Crystal & Symmetry & System & Method & Atomic volume [A^3/atom] & observed \\
\hline
ordered In$_{0.75}$Ga$_{0.25}$Te$_{0.25}$Se$_{0.75}$ & P3m1, No. 156 & biaxial ε$_∥$ = +2.4%, (0001) plane & PBE+D3(BJ) & 30.3 & - \\
BaMgAsCl & P4/nmm, No. 129 & - & GGA-PBEsol & 28.8 & - \\
WSTe & Cm, No. 8 & under uniaxial strain of -2.4% in the [100] direction & PBE+D3(BJ) & 21.0 & - \\
Al3As2Sb & P3m1 & - & GGA-PBE & 25.7 & - \\
ordered YIn$_{0.5}$Ga$_{0.5}$Se$_3$ & P$\bar{6}$m2, No. 187 & at p = 2 GPa & LDA & 25.5 & - \\
ordered Mg$_{0.25}$Zn$_{0.75}$O & Amm2, No. 38 & biaxial ε$_∥$ = -1.2%, (010) plane & PET-MAD-S 1.6 (machine-learned potential) & 12.2 & - \\
W$_7$Nb & P$\bar{4}$m2, No. 115 & - & GFN1-xTB (tight binding) & 17.4 & - \\
AgPd$_6$AuSn$_4$ & P$\bar{3}$m1, No. 164 & at p = 3 GPa & PET-MAD-S 1.6 (machine-learned potential) & 17.0 & - \\
ordered SnS$_{1.5}$Se$_{0.5}$ & Pm, No. 6 & - & PET-OMAD-S+D3(BJ) (machine-learned potential) & 21.7 & - \\
Ti$_2$O$_3$ (titanium(III) oxide) & P$\bar{3}$1c, No. 163 & - & GGA-PBE & 11.0 & Ti2O3 (R-3c): volume = 10.44 Å³/atom (diffraction) \\
bcc nickel & - & at p = 2.5 GPa & LDA & 9.9 & Ni (Fm-3m) at ambient pressure: volume = 10.94 Å³/atom (293 K, diffraction) \\
PdAu & R$\bar{3}$m, No. 166 & - & EAM (force field) & 15.8 & - \\
RbNa$_5$S$_6$ & Amm2, No. 38 & biaxial ε$_∥$ = -1.5%, (010) plane & LDA & 22.2 & - \\
Pb$_3$CGe$_2$ & P3m1, No. 156 & - & r2SCAN+SOC & 27.3 & - \\
Bi$_2$Sb$_4$Se$_2$Te$_7$ & Cm, No. 8 & biaxial ε$_∥$ = -1.5%, (100) plane & PBE+D3(BJ) & 30.4 & - \\
ordered AlP$_{0.5}$As$_{0.5}$ & R3m, No. 160 & biaxial ε$_∥$ = +1.5%, (0001) plane & PET-MAD-S 1.6 (machine-learned potential) & 22.2 & - \\